tetragonal Mg₃Zn₂O₅ [I4/mmm] by DFT-PBEsol → formation energy -2.2 eV/atom
Ge3Si3N8 [P-6], +2.4% biaxial strain in the (11-20) plane, other dimensions held by DFT-PBE → mean distance to the nearest neighbour 1.806 Å, shortest distance from Ge to its first shell of neighbours 1.873 Å, longest distance from Ge to its first shell of neighbours 1.908 Å
trigonal Ta₂TiCo₉ [P3̄m1] by PW91 (remark: doubtful: it includes the strain energy of another functional's geometry) → formation energy -0.2 eV/atom
rhombohedral Mg₂PI [R3m] by PBE+D3(BJ) → elastic constant C33 36.56 GPa, elastic constant C44 5.73 GPa
trigonal VMoN₂ [P3̄m1] by revTPSS → formation energy -0.8 eV/atom
cubic MoAg [Pm3̄m] by DFT-PBEsol (remark: without LO-TO splitting) → highest zone-center phonon frequency 177 cm-1
monoclinic K₄AgAuBi₂ [C2/m], (100) biaxial strain, ε = +1% by DFT-r2SCAN → hole mass (harmonic mean over directions) 1.233 m_e, energy relative to the unstrained cell 0.517 meV/atom, mean in-plane stress, positive in tension 0.238 GPa
tetragonal GeSi₆C₇ [I4̄m2] by DFT (LDA) → theoretical smallest direct gap 1.460 eV
PtCu [P3m1], +2.25% biaxial strain in the (0001) plane by DFT-r2SCAN → strain normal to the (0001) plane -1.985 %
Hf2TaS5Se [Cm] by DFT-r2SCAN → theoretical band gap 0.0 eV
trigonal In₂GaAs₃ [P3m1], at the lattice parameters of In₂GaP₃ by DFT-HSE06 → theoretical smallest direct gap 0.952 eV
rock-salt LuS [Fm-3m] by DFT-PBEsol → lattice constant a 5.307 Å, density 9.198 g/cm³, mean distance to the nearest neighbour 2.654 Å, shortest distance from Lu to another atom 2.654 Å; vs observed: a = 5.348 Å (diffraction)
Bi₂Te₂S, 2D slab, biaxial in-plane strain ε = +4% by DFT-PBEsol → ionization energy 5.6 eV
trigonal Cd₂ZnSeTe₂ [P3m1] by MS2 → mean electron effective mass 0.09 m_e
tetragonal Mg₂SeS [P4/mmm] by PBE0 → theoretical smallest direct gap 3.930 eV
NaMo3Se3 [P63/m], -1.5% biaxial strain in the (11-20) plane by SevenNet-0 (machine-learned potential) → energy relative to the unstrained cell 3.075 meV/atom, mean in-plane stress, positive in tension -1.533 GPa
trigonal W₂Mo₂SeTe₇ [P3m1] by rev-vdW-DF2 → lattice constant a 3.516 Å, lattice constant c 27.97 Å, density 8.491 g/cm³, mean distance to the nearest neighbour 2.710 Å, shortest distance from W to its first shell of neighbours 2.582 Å, longest distance from W to its first shell of neighbours 2.746 Å
rhombohedral Ta₅W₂C₇ [R3̄m], -2% axial strain in the [11̄00] direction by PET-OMat-S (machine-learned potential) → energy relative to the unstrained cell 5.289 meV/atom, uniaxial stress, positive in tension -7.927 GPa
NbSTe [P-6m2] by r²SCAN+rVV10 → density of states at the Fermi level 1.216 states/eV per atom
rhombohedral Zr₂HfNb₂N₅ [R3m] by PET-OMAD-S (machine-learned potential) → volume 11 Å³/atom
tetragonal MnFeSn₄ [I422] by MACE-MPA-0 (machine-learned potential) → volume 20 Å³/atom
trigonal Ga₃P₂As [P3m1] by DFT-PBEsol → hole mass (harmonic mean over directions) 0.165 m_e
Mo₂SSe₃, 2D slab, biaxial in-plane strain ε = +2.25% by DFT-r2SCAN (remark: doubtful) → electron affinity 4.3 eV
rhombohedral SrSiSb [R3], at a pressure of 1 GPa by DFT-PBE → density of states within about 0.4 eV of the Fermi level 0.427 states/eV per atom